{"formula": "As8In2Mg3Sn3(112)", "sg": "P-42m", "xc": "r2SCAN+rVV10", "remark": "perhaps lowered by a distortion", "specific surface energy [J/m2]": 0.76}
{"formula": "Al4C4Zr(0001)", "sg": "P-3m1", "xc": "RPBE", "DFT-RPBE NH adsorption energy [eV]": 1.44}
{"formula": "Bi3Zr", "sg": "P21/m", "xc": "r2SCAN+D4", "ΔEf [eV/atom]": -0.23}
{"formula": "Hf3N4", "sg": "Imma", "xc": "r2SCAN", "G [GPa]": 98, "Young's modulus E [GPa]": 256}
{"formula": "CTa", "sg": "I4/m", "case": "spin-paired calculation", "xc": "r2SCAN", "density ρ [g/cm³]": 11.34, "cohesive energy of the solid [eV/atom]": 8.22, "Fermi-level density of states [per eV per atom]": 0.247, "measured": "CTa (NaCl type, Fm-3m): cohesive energy = 8.49 eV per atom; CTa (fcc, Fm-3m): density = 14.48 g/cm³"}
{"formula": "KMgBi", "sg": "P4/nmm", "xc": "HSE06", "calculated direct band gap [eV]": 1.05, "measured": "band gap = 0.02 eV (single crystal, 5.2 K, scanning tunnelling spectroscopy)"}
{"formula": "Ba2ISb7", "sg": "P213", "xc": "r2SCAN", "ΔEf [eV/atom]": -0.69}
{"formula": "ScNiRh2B", "sg": "P4/mmm", "case": "(100) surface, no spin", "xc": "r2SCAN", "specific surface energy [J/m2]": 2.22}
{"formula": "W5Re2Ge2", "sg": "I4/mmm", "xc": "r2SCAN", "bulk modulus [GPa]": 275}
{"formula": "Be16Pd3Zn5", "sg": "P-43m", "xc": "revTPSS", "ΔEf [eV/atom]": -0.25}
{"formula": "La2O5Se2TaY", "sg": "Cmcm", "case": "Ca_La defect", "xc": "r2SCAN, against HSE06's band edges", "EA − EV [eV]": 0.39, "trap depth of the deepest defect level, relative to the nearest band edge [eV]": 0.39, "photon energy at the acceptor emission maximum [eV]": 1.65, "defect capture barrier Eb (classical) [eV]": 0.96}
{"formula": "Li3InSiSe5", "sg": "Pna21", "xc": "r2SCAN+rVV10", "net magnetization [μB per atom]": 0.00}
{"formula": "In2S5SeSiSr", "sg": "P31", "xc": "HSE06+D3", "calculated direct band gap [eV]": 2.73, "density ρ [g/cm³]": 4.12}
{"formula": "MgSe", "sg": "Pnma", "case": "spin-paired calculation", "xc": "r2SCAN+rVV10", "ΔEf [eV/atom]": -1.39, "measured": "MgSe (phase not stated): formation enthalpy = -272.9 kJ/mol"}
{"formula": "RaTe", "sg": "Fm-3m", "xc": "G₀W₀@r2SCAN", "one-shot GW band gap [eV]": 3.28}
{"formula": "GeO5Se", "sg": "C2/c", "xc": "HSE06", "calculated Eg [eV]": 4.02}
{"formula": "BeLi2Pd2(001)", "sg": "I4/mmm", "xc": "r2SCAN", "work function Φ [eV]": 2.71}
{"formula": "IrNi3Pt2", "sg": "P3m1", "xc": "r2SCAN", "density ρ [g/cm³]": 15.92, "ΔE vs. competing phases [meV atom⁻¹]": 83, "cohesive energy of the solid [eV/atom]": 5.42, "Fermi-level density of states [per eV per atom]": 0.72}
{"formula": "Au6HfTi2", "sg": "Immm", "xc": "r2SCAN", "max. atomic moment [Bohr magnetons]": 0.74, "μ_0M_s [T]": 0.00, "absolute spin polarisation at the Fermi level [%]": 0.00, "magnetic energy difference ΔE = E_other − EFM (lowest-energy other order) [meV per magnetic atom]": -19}
{"formula": "AuMnS2", "sg": "P-6m2", "xc": "r2SCAN", "average volume per atom [A^3/atom]": 19.2}
{"formula": "HfO6Sn2", "sg": "Pmma", "xc": "r2SCAN", "average volume per atom [A^3/atom]": 12.3}
{"formula": "Ni3Ga2Al", "sg": "P-6m2", "xc": "r2SCAN", "average volume per atom [A^3/atom]": 13.8}
{"formula": "Br2Ge3I4", "sg": "Fdd2", "case": "Te_I defect", "xc": "the study of a defect (r2SCAN+rVV10, against HSE06's band edges, with one trapped carrier's self-interaction removed)", "mid-gap defect formation energy in the most favourable chemical-potential limit [eV]": -0.35}
{"formula": "Ca3Ni2V(P2O7)3", "sg": "P-1", "xc": "r2SCAN+U", "ΔEf [eV/atom]": -2.67}
{"formula": "BeTe2Zn", "sg": "R3m", "xc": "r2SCAN+rVV10", "average volume per atom [A^3/atom]": 25.3}
{"formula": "quaternary Heusler CoMnNiSn(110)", "sg": "F-43m", "xc": "RPBE", "E_ads(C) from RPBE [eV]": 1.76, "E_ads(O) from RPBE [eV]": -0.08, "carbon adsorption energy minus oxygen adsorption energy calculated with the RPBE functional [eV]": 1.84}
{"formula": "GeH8O16Si3Sr4", "sg": "P1", "xc": "r2SCAN", "net magnetization [μB per atom]": 0.00}
{"formula": "Mo3S7Br4", "sg": "C2/m", "xc": "r2SCAN+D4", "calculated direct band gap [eV]": 2.20}
{"formula": "InScSe3(010)", "sg": "Cmc21", "xc": "r2SCAN+rVV10", "ionisation energy [eV]": 6.29}
{"formula": "Co8Fe", "sg": "I4/mmm", "xc": "r2SCAN", "lowest antisite pair formation energy [eV]": -0.05}
{"formula": "ClF2In", "sg": "Cmcm", "xc": "HSE06", "calculated direct band gap [eV]": 3.34}
{"formula": "ordered Mg0.5Zn0.5O", "sg": "Pmc21", "case": "atoms: as cut", "xc": "G₀W₀@r2SCAN", "one-shot GW band gap [eV]": 4.74, "measured": "Mg0.5Zn0.5O (alloy): band gap = 4.5 eV (film, metastable solid solution)"}